DFT results

| compound | symmetry | system | measured | method | remark | result |
|---|---|---|---|---|---|---|
| α-trimagnesium dibismuthide | - | - | Mg3Bi2 (amorphous): optical gap = 0.42 eV (film, annealed at 200 K, 40.4 at.% Bi, optical absorption) | GW (G0W0@HSE06) | - | theoretical bandgap energy 0.5 eV |
| Sc$_{2}$TaNbC$_{4}$ | #10 | - | - | r²SCAN | - | ΔE$_{f}$ -0.8 eV atom⁻¹ |
| PbMnCl$_{5}$ | #15 | - | - | r2SCAN+U+rVV10 | - | splitting between the top valence band and the next same-spin band 0.19 eV |
| Sc$_{2}$InGa | #51 | - | - | r²SCAN | - | g(E$_{F}$) 0.41 per eV per atom |
| SmTiO$_{3}$ | #62 | - | - | r2SCAN+U | - | n-type DOS effective mass 1.9 m_e; effective density of states at the conduction band edge at 300 K 6.5e+19 cm⁻³; energy distance to the next-lowest conduction band with the same spin orientation 0.22 eV; opposite-spin CB edge relative to the overall CB minimum 0.51 eV; hole effective mass 8.8 m_e; m*$_{DOS}$,h 11 m_e |
| AgPdTi$_{2}$F$_{11}$ | #12 | - | - | r²SCAN | - | average on-site plus induced spin moment μ$_{s}$ per Pd 2 μ_B |
| Sr2ZnSbP | P21/m | 121Sb Mössbauer spectrum | - | r2SCAN+rVV10 | - | Sb isomer shift relative to InSb 1.13 mm/s; quadrupole coupling eQV_zz at the Sb site -3.15 mm/s; principal component of the electric field gradient at the antimony site 7.19 ×10²¹ V/m²; η of the EFG at Sb 0.71 |
| Ru$_{4}$Ga$_{3}$B$_{2}$ | #123 | 99Ru Mössbauer resonance | - | r²SCAN | - | ⟨δ⟩ relative to Ru metal -0.50 mm/s |
| Pb3MgNb2O9 | Cm | - | Pb3MgNb2O9 (alloy, Pm-3m): band gap = 3.41 eV (spectroscopic ellipsometry) | HSE06 | - | theoretical direct gap E$_{g}$^dir 3.76 eV; theoretical E$_{g}$^SOC 3.35 eV; theoretical minimum vertical band gap in the presence of SOC 3.64 eV |
| K$_{3}$EuGe$_{3}$O$_{8}$(OH)$_{2}$ | #62 | - | - | r2SCAN shifted to the HSE06 gap | - | refractive index at 589 nm for light polarized along a 1.61; n (E ∥ b, λ = 589 nm) 1.56; refractive index along the c axis at 589 nm 1.59 |
| UCo$_{5}$ | #166 | - | - | r²SCAN | elastically unstable | crystal density 11.2 g/cm^3 |
| Bi2ScO4Cl | P4/mmm | - | - | r²SCAN | - | energy above the convex hull 19 meV per atom; E$_{coh}$ 4.79 eV atom⁻¹; crystal density 7.40 g/cm^3; heat of formation with spin-orbit effects included -2.026 eV atom⁻¹ |